Computed values

PET-OMat-S (machine-learned potential) predicts that rhombohedral CdY4As4S (R3m) (+2% uniaxial strain along [0001], other dimensions held) has an E(ε) − E(0) of 2.717 meV per atom and an applied uniaxial stress (σ > 0 for tension) of 1.333 GPa.
r2SCAN gives PtAl3 (R-3m) a V/N of 15.6 Å³ per atom.
PET-OMat-S (machine-learned potential) predicts that Mn4InAlB4 (Cmmm) (remark: doubtful: it relaxed to a cell whose proportions differ from the given one's by over 8%) has a Voigt–Reuss–Hill shear modulus of 90.68 GPa, a VRH-averaged elastic modulus E of 234.2 GPa, a Poisson's ratio (Voigt–Reuss–Hill average) of 0.291, a polycrystalline longitudinal sound velocity of 6.719 km s⁻¹, a v_t (polycrystal) of 3.645 km s⁻¹ and a Debye temperature from elastic constants of 564.9 K.
PBE gives alpha-quartz SiO2 (P3_221) (-2% biaxial strain in the (0001) plane) an E(ε) − E(0) of 2.925 meV per atom and an avg. in-plane stress (+ = tension) of -1.874 GPa.
PET-OMat-S (machine-learned potential) predicts that cubic Lu2Sc6CN (Fm-3m) has a V/N of 20.3 Å³ per atom.
r2SCAN+SOC predicts that rhombohedral OsLiO3 (R-3c) (+3% biaxial strain in the (0001) plane) has an electronic density of states near the Fermi level (within about 0.2 eV) of 0.439 states/eV per atom, an E(ε) − E(0) of 15.75 meV per atom and an avg. in-plane stress (+ = tension) of 8.377 GPa.
PBE predicts that monoclinic GaCu2ScO4 (P2/m) (on the lattice of ScCu2InO4) (remark: doubtful) has an ε_∞ (isotropic average) of 5.996.
PBE gives Mn3Fe3Sn2 (P4mm) an electronic density of states near the Fermi level (within about 0.2 eV) of 0.691 states/eV per atom, a spin polarisation near the Fermi level of -5.50 % and a largest local spin magnetic moment μ_spin of 2.443 Bohr magnetons.
rev-vdW-DF2 gives trigonal AgCuB2C2 (P-3m1) a V/N of 9.9 Å³ per atom.
LDA gives CsCl-type ZnLa an electronic density of states near the Fermi level (within about 0.2 eV) of 0.949 states/eV per atom and an avg. Fermi velocity v_F of 4.712 10⁵ m/s.
PBE+D3(BJ) predicts that monoclinic ordered Hf0.5Zr0.5S2 (P2/m) (-1% biaxial strain in the (100) plane) has a calculated minimum direct energy gap of 0.879 eV.
PBEsol gives D019 GaTi3 (P6_3/mmc) (+1.5% shear strain between [11-20] and [0001]) a calculated bandgap energy of 0.00 eV.
When unstrained SnS2 (CdI2 type, berndtite, P-3m1) is measured, the band gap is 2.2 eV. LDA (VWN)+SOC gives 2H-SnS2 (-2.4% biaxial strain in the (0001) plane) a calculated bandgap energy of 1.15 eV.
PBEsol predicts that Zn3Pt3Si2 (Pmmm) has a crystallographic density D_x of 12.45 g/cc, an average nearest-neighbor distance of 2.633 Å, a cell parameter a of 3.917 Å, a cell length b of 3.989 Å, a c-axis length of 7.147 Å and a ⟨d⟩ from the Zn site to its 12 NNs of 2.711 Å.
PBE predicts that orthorhombic WGeSi (Cmmm) (-1.2% biaxial strain in the (001) plane) has an electronic density of states near the Fermi level (within about 0.2 eV) of 0.171 states/eV per atom, an E(ε) − E(0) of 6.792 meV per atom and an avg. in-plane stress (+ = tension) of -6.321 GPa.
PBE gives In2PSb (P3m1) a V/N of 31.3 Å³ per atom.
PBEsol gives monoclinic InSc2Y2N5 (Cm) (remark: doubtful) an effective mass of electrons of 0.51 m_0.
PBE gives monoclinic AlGaO3 (Cm) a shortest Al–neighbor distance in the first coordination shell of 1.790 Å and a distance from aluminum to the furthest atom in its first coordination sphere of 2.060 Å.
revPBE+D3(BJ) predicts that monoclinic SnSi2O6 (C2) (-1.2% biaxial strain in the (100) plane) has a reciprocal of the direction-averaged inverse hole effective mass of 2.636 m_0, an E(ε) − E(0) of 0.815 meV per atom and an avg. in-plane stress (+ = tension) of -0.860 GPa.
LDA gives tetragonal ordered Hg0.25Zn0.75Ba0.5Ca0.5O2 (P4/mmm) an electronic density of states near the Fermi level (within about 0.4 eV) of 0.137 states/eV per atom.
PBE+D3(BJ) predicts that monoclinic ordered AsSbSe0.5Te2.5 (Cm) has an enthalpy of formation of -0.05 eV per atom.
Stillinger-Weber (force field) predicts that rhombohedral ordered CdS0.5Te0.5 (R3m) has a Voigt–Reuss–Hill shear modulus of 26.17 GPa, a VRH-averaged elastic modulus E of 66.59 GPa, a C11 of 81.96 GPa, a C12 of 30.46 GPa, a C13 of 29.95 GPa and a C33 of 94.60 GPa.
PBE+D3(BJ) predicts that hexagonal ordered W0.75Mo0.25S2 (P-6m2) (at 4 GPa) has a cell parameter a of 3.120 Å, a c-axis length of 23.33 Å, a crystallographic density D_x of 7.630 g/cc, an average nearest-neighbor distance of 2.393 Å, a shortest W–neighbor distance in the first coordination shell of 2.395 Å and a distance from tungsten to the furthest atom in its first coordination sphere of 2.395 Å.
r2SCAN gives Pt5Ge2Si3 (P4/mmm) an electronic density of states near the Fermi level (within about 0.2 eV) of 0.343 states/eV per atom.
WC gives trigonal VMnAs2 (P-3m1) a magnetic moment of 0.69 μB/atom.
PET-OMat-S (machine-learned potential) gives orthorhombic Co2Ge (Pnma) an enthalpy of formation of -0.15 eV per atom.
In experiments on CrPdO2 (R-3m), the ordered moment is 2.2 μB (for Cr, at 2 K, by neutron diffraction, on a single crystal). PBE gives rhombohedral CrPdO2 (R-3m) (+3.6% shear strain between [0001] and [1-100]) (remark: not the ground state) an avg. Fermi velocity v_F of 2.965 10⁵ m/s, a largest local spin magnetic moment μ_spin of 2.753 Bohr magnetons, an E(ε) − E(0) of 2.052 meV per atom and a shear stress of 1.577 GPa.
PBEsol gives monoclinic ordered Cd0.75Zn0.25Se (P2_1) a V/N of 26.6 Å³ per atom.
PET-OMat-S (machine-learned potential) gives Ni2HgSn (P-3m1) a bulk modulus K of 108 GPa.
PBEsol gives orthorhombic Ni3Pt (Cmmm) (+4.5% shear strain between [010] and [100]) an electronic density of states near the Fermi level (within about 0.2 eV) of 1.597 states/eV per atom, a spin polarisation near the Fermi level of -67.57 %, a largest local spin magnetic moment μ_spin of 0.752 Bohr magnetons, an E(ε) − E(0) of 10.58 meV per atom and a shear stress of 6.388 GPa.
PET-OMAD-S (machine-learned potential) predicts that Au3Cd (Pm-3m) (at 3 GPa) (remark: without LO-TO splitting) has a highest-frequency Γ mode without LO–TO splitting of 155 1/cm.
LDA gives double perovskite TiCa2SiO6 (+2.4% uniaxial strain along [001]) a calculated minimum direct energy gap of 2.251 eV.